## InGaMgO4 (space group R3m, no. 160)
r²SCAN results
lattice parameter a: 3.337 angstrom
unit-cell parameter c: 25.28 angstrom

## GaAlO3 (space group R3c), F substituting for O, 8.33% F
LDA results
lattice parameter a: 4.910 angstrom
unit-cell parameter c: 13.16 angstrom
average distance from the impurity site to the 4 nearest atoms: 2.118 angstrom
relative change in mean atomic volume: 3.197 %

## orthorhombic NiSi (space group Pnma, no. 62), Ga_Si defect, 1 in 16
PBE results
lattice parameter a: 5.220 angstrom
lattice parameter b: 3.327 angstrom
unit-cell parameter c: 5.670 angstrom
average distance from the impurity site to the 8 nearest atoms: 2.502 angstrom
relative change in mean atomic volume: 0.764 %

## alpha-rhombohedral B
r²SCAN results
lattice parameter a: 4.900 angstrom
unit-cell parameter c: 12.52 angstrom
volumetric mass density: 2.483 g/cm^3
average distance from each atom to its closest neighbor: 1.720 angstrom
minimum atomic pair distance r_min: 1.667 angstrom
experiment: a = 4.91, c = 12.57 Å (α-rhombohedral); B (phase not stated): density = 2.46 g/cm³ (near STP)

## W2C (space group Pbcn), Cl substituting for C, 1 in 8
PBEsol results
lattice parameter a: 4.693 angstrom
lattice parameter b: 6.165 angstrom
unit-cell parameter c: 5.287 angstrom
average distance from the impurity site to the 6 nearest atoms: 2.347 angstrom
relative change in mean atomic volume: 3.662 %

## Zr2AlC MAX phase
PBEsol results
lattice parameter a: 3.289 angstrom
unit-cell parameter c: 14.52 angstrom
volumetric mass density: 5.406 g/cm^3
average distance from each atom to its closest neighbor: 2.467 angstrom
minimum atomic pair distance r_min: 2.276 angstrom
experiment: a = 3.323, c = 14.57 Å (powder XRD), density = 5.3 g/cm³ (theoretical density from lattice parameters)

## In5PAs4 (space group R3m)
PBE results
lattice parameter a: 4.345 angstrom
unit-cell parameter c: 53.19 angstrom
volumetric mass density: 5.184 g/cm^3
average distance from each atom to its closest neighbor: 2.648 angstrom
minimum atomic pair distance r_min: 2.588 angstrom

## ZrTaC2 (space group R-3m, no. 166), Ti_Ta defect, 1 in 7
PBEsol results
lattice parameter a: 3.206 angstrom
unit-cell parameter c: 15.79 angstrom
average distance from the impurity site to the 6 nearest atoms: 2.222 angstrom
relative change in mean atomic volume: -0.462 %

## SnSSe (space group C2/m, no. 12), Nb_Sn defect (next to 2 S and 4 Se), 8.33% Nb
PBE+D3(BJ) results
lattice parameter a: 13.48 angstrom
lattice parameter b: 3.753 angstrom
unit-cell parameter c: 6.474 angstrom
average distance from the impurity site to the 6 nearest atoms: 2.581 angstrom
relative change in mean atomic volume: -0.203 %

## RbAuI3 (space group C2/m)
PBEsol results
lattice parameter a: 13.32 angstrom
lattice parameter b: 7.890 angstrom
unit-cell parameter c: 8.451 angstrom
volumetric mass density: 5.636 g/cm^3
average distance from each atom to its closest neighbor: 2.855 angstrom
conventional unit cell angle β: 118.4 °
experiment: a = 13.447, b = 7.873, c = 8.767 Å (single crystal, 200 K, single-crystal X-ray diffraction, on the paper's own axes)

## SnSi7 (space group P-43m, no. 215), Ga_Sn defect, 1 in 4
PBE results
lattice parameter a: 5.583 angstrom
average distance from the impurity site to the 4 nearest atoms: 2.393 angstrom
relative change in mean atomic volume: -1.484 %

## Ge3N4 (space group I-43d), S substituting for N, 1 in 16
PBEsol results
lattice parameter a: 6.953 angstrom
average distance from the impurity site to the 3 nearest atoms: 2.254 angstrom
relative change in mean atomic volume: 5.165 %

## In2GaAs3 (space group P3m1), Te substituting for As (site 3 of 6), 16.7% Te
PBE results
lattice parameter a: 4.335 angstrom
unit-cell parameter c: 21.72 angstrom
average distance from the impurity site to the 4 nearest atoms: 2.938 angstrom
relative change in mean atomic volume: 6.682 %

## Sc3Al2N5 (space group Immm, no. 71)
PBEsol results
lattice parameter a: 3.034 angstrom
lattice parameter b: 4.389 angstrom
unit-cell parameter c: 15.16 angstrom
volumetric mass density: 4.258 g/cm^3
average distance from each atom to its closest neighbor: 2.106 angstrom
minimum atomic pair distance r_min: 2.033 angstrom

## AlBN2 (space group Cm, no. 8), Cd_Al defect, 25% Cd
PBE results
lattice parameter a: 6.120 angstrom
lattice parameter b: 2.679 angstrom
unit-cell parameter c: 4.983 angstrom
average distance from the impurity site to the 4 nearest atoms: 2.186 angstrom
relative change in mean atomic volume: 8.381 %

## VFeN2 (space group P-4m2, no. 115)
PBEsol results
lattice parameter a: 3.059 angstrom
unit-cell parameter c: 4.220 angstrom